DFT results

| crystal | symmetry | system | lab value | theory | result |
|---|---|---|---|---|---|
| ordered Sr0.25Ca0.75Ag | P3m1 | keeping the SrCa3Cu4 lattice | - | HISS | density of states within about 0.2 eV of the Fermi energy 0.516 states/eV per atom |
| L10 FeNi | P4/mmm | +4.5% [001]/[110] shear strain | unstrained FeNi (alloy, Fm-3m): ordered moment 2.6 μB (for Fe, neutron diffuse scattering) | PBEsol | density of states within about 0.2 eV of the Fermi energy 0.643 states/eV per atom; average Fermi velocity 4.465 10⁵ m/s; spin polarization near the Fermi level -30.37 %; maximum spin magnetic moment on a single atom 2.524 μB; energy difference ΔE with respect to the unstrained lattice 9.634 meV atom⁻¹; shearing stress 6.403 GPa |
| FePtZnCu | I-4m2 | - | - | vdW-DF2 | net magnetic moment μ 0.73 μB/atom |
| Ca3SeO6 | R-3 | - | - | PBEsol | average volume per atom 12.2 Å3/atom |
| C10H6Br2AgI4N2 | P-1 | at 2 GPa | - | r2SCAN+D3(BJ) | average volume per atom 16.2 Å3/atom |
| AlZn5Ag2 | Pbam | +2% equibiaxial strain in (010) | - | r2SCAN-L | computed bandgap energy 0.00 eV |
| ordered LaAs0.8Sb0.2 | I4/mmm | - | - | SG4 | density of states within about 0.2 eV of the Fermi energy 0.108 states/eV per atom |
| CdMnZr2 | P4/mmm | at 7.5 GPa | - | HSE06 | density of states within about 0.2 eV of the Fermi energy 0.664 states/eV per atom; average Fermi velocity 3.399 10⁵ m/s |
| Cd6S3SeTe2 | Cm | - | - | HSE06 | computed bandgap energy 1.19 eV |
| Au4CoY5 | P4/mmm | - | - | PET-OMat-S (machine-learned potential) | elastic stiffness constant C44 32.12 GPa; Poisson's ratio (Hill) 0.350; longitudinal wave velocity of the polycrystalline aggregate 3.548 km s⁻¹; transverse elastic wave velocity in the polycrystal 1.702 km s⁻¹; Debye temperature ΘD from the average sound velocity 201.9 K |
| Sn2SrBa2O7 | I4/mmm | at 15 GPa | - | PBEsol | average volume per atom 13.6 Å3/atom |
| Ag2AuCu5 | Amm2 | at 5 GPa | - | r²SCAN | average volume per atom 13.3 Å3/atom |
| C28H30O2S2 | P-1 | at 4 GPa | C28H30O2S2 (P-1): a = 5.118, b = 7.873, c = 15.815 Å (single crystal, 293 K, single-crystal X-ray diffraction, on the paper's own axes) | HSE06+D3 | cell length a 4.548 Å; b-axis length 7.536 Å; unit-cell edge length c 14.28 Å; theoretical density 1.586 g/cm³; avg. NN distance rNN 1.163 Å; shortest center-to-vertex distance in the O coordination polyhedron 1.215 Å |
| PbMg4 | P-3m1 | - | - | PBEsol | theoretical density 4.200 g/cm³; avg. NN distance rNN 3.160 Å; cell length a 3.315 Å; unit-cell edge length c 12.65 Å; mean distance between the magnesium site and the 12 closest atoms 3.239 Å |
| ReCl4 (rhenium(IV) chloride) | Cmmm | - | - | rev-vdW-DF2 | average volume per atom 22.4 Å3/atom |
| Ba4SnGe3O12 | P1 | +2% biaxial strain in the (001) plane | - | PBEsol | conduction-band effective mass 0.52 m_e |